DFT results

Sn3C2Ge (P3m1, no. 156) by PBEsol → volume per atom 20 Å3/atom
cuprite-type Ag2O by PBEsol → unit cell dimension a 4.704 Å, ρ_calc 7.396 g/cm³, mean nearest-neighbour distance 2.037 Å, shortest O–neighbor distance in the first coordination shell 2.037 Å, maximum first-shell O–neighbour separation r_max 2.037 Å; vs experiment: a = 4.72 Å (cuprite), density 7.1 g/cm³ (293 to 298 K)
Sc4InN5 (R-3m, no. 166), (10-10) biaxial strain, ε = +1.5% by PET-MAD-S 1.6 (machine-learned potential) → volume per atom 12 Å3/atom
IrAgGa6 (P-6m2, no. 187), under an applied pressure of 4 GPa by PBE → theoretical bandgap 0.0 eV
Y3AlO6 (R-3, no. 148) by r²SCAN → volume per atom 13 Å3/atom
BiSb3Te6, sheet, +3% biaxial strain in its plane by PBEsol → theoretical direct band gap 0.866 eV
SiGe (Pmma, no. 51), (001) biaxial strain, ε = -0.5% by Tersoff (force field) → volume per atom 21 Å3/atom
SrCaPbTiO6 (I-4), -2.25% biaxial strain in the (001) plane by MACE-MPA-0 (machine-learned potential) → energy relative to the unstrained structure 10.03 meV per atom, mean biaxial stress (tension positive) -5.546 GPa
HfZr3O8 (P-4m2) by PBEsol (remark: doubtful) → hole effective mass (harmonic mean over directions) 1.549 m_e
In4Ga3PAs6 (R3m, no. 160), -1.5% axial strain along [0001] at fixed cross-section by PBE → energy relative to the unstrained structure 2.155 meV per atom, uniaxial tensile stress (negative in compression) -1.679 GPa
HfWMo2N4 (P2/m, no. 10), [010], [100] shear strain component = +3% by PBE → near-Fermi-level density of states (DOS, window half-width ≈ 0.2 eV) 0.452 states/eV per atom, energy relative to the unstrained structure 4.274 meV per atom, shearing stress 4.274 GPa
ZnSe (P63/mmc) by LDA → energy relative to zinc blende 276.6 meV per atom
gamma′-Ni3Al (Pm-3m) by LDA → net magnetic moment μ 0.1 μ_B/atom; vs experiment: saturation moment per atom 0.0563 μB (magnetization measurement)
half-Heusler MgCuBi (F-43m), +2.25% biaxial strain in the (110) plane by r²SCAN → volume per atom 22 Å3/atom
Ba3WS6 (Fm-3m, no. 225) by PBEsol → volume per atom 28 Å3/atom
rocksalt TiC (Fm-3m, no. 225), +2% axial strain along [001] at fixed cross-section by PBE → lowest Γ-point phonon frequency excluding acoustic modes (imaginary reported as negative) 465.2 1/cm
Pb2TiSnO6 (Amm2, no. 38), [001], [010] shear strain component = +2.25% by PBEsol+U → conduction-band effective mass 0.42 m_e
ZrTaNbN3 (Amm2, no. 38), uniaxial [100] strain of +0.75% by PBEsol → volume per atom 11 Å3/atom
zincblende ZnO by PBE (remark: without LO-TO splitting) → highest phonon wavenumber at q = 0 (without LO–TO splitting) 359 1/cm; vs experiment: ZnO (P63mc): highest zone-centre phonon 551.7 cm⁻¹ (single crystal, 10 K, inelastic neutron scattering)
Ge2HfN4 (Cc), +0.5% biaxial strain in the (100) plane by PBEsol → theoretical bandgap 1.4 eV
NaCl-type ScSe, uniaxial [111] strain of +0.8% by PBE → volume per atom 21 Å3/atom; vs experiment: unstrained ScSe (Fm-3m): volume 20.09 Å³/atom (diffraction)
Cd2Zn2S3Se (P3m1, no. 156), (0001) biaxial strain, ε = -1.5% by PBE0@PBE → theoretical direct band gap 2.904 eV
WMo (Cmmm), +2.4% biaxial strain in the (100) plane, other dimensions held by r²SCAN → lowest Γ-point phonon frequency excluding acoustic modes (imaginary reported as negative) 130.7 1/cm
Hf2FeCo3 (P63/mmc, no. 194) by PBE → net magnetic moment μ 0.5 μ_B/atom